Computed values

In experiments on ZrB2 (P6/mmm), the formation enthalpy is -320.6 kJ/mol, or -1.1076 eV/atom (298 K). Within LAK, AlB2-type zirconium diboride is found to have a ΔHf of -1.0 eV per atom. As measured, TaB2 (P6/mmm) has a = 3.098, c = 3.225 Å (C32 (AlB2 type)). Within r²SCAN+D4, hexagonal tantalum diboride is found to have a lattice parameter a of 3.086 Å and a lattice parameter c of 3.292 Å. Measurements on CsAu (Pm-3m) find a = 4.263 Å (X-ray diffraction). Within RPBE, CsCl-type cesium auride [Pm-3m] is found to have a lattice parameter a of 4.618 Å. Within CAM-B3LYP, Cs2Hg3I8 [Cm] (on the r2SCAN+rVV10 structure) is found to have a theoretical energy band gap of 5.2 eV. In the lab, Ti3SiC2 (P63/mmc) shows a volume of 11.96 Å³/atom (diffraction). Within vdW-DF2, titanium silicocarbide MAX phase is found to have an average volume per atom of 13 Å³/atom. Within r²SCAN+rVV10, cubic perovskite lithium barium fluoride is found to have a ΔHf of -3.9 eV per atom. When CsErZnTe3 (Cmcm) is measured, the band gap is 2.12 eV (orthorhombic, approximate). CsErZnTe3 [Cmcm] (at the r2SCAN+rVV10 geometry) was studied in LC-ωPBE (remark: 4f levels left out), where its theoretical minimum direct band gap equals 6.41 eV. When NdTe2 (P4/nmm) is measured, the band gap is 0.48 eV. neodymium ditelluride (NdTe2) [P4/nmm] (at the r2SCAN+rVV10 geometry) was studied in LAK (remark: 4f levels left out), where its theoretical energy band gap equals 0.0 eV.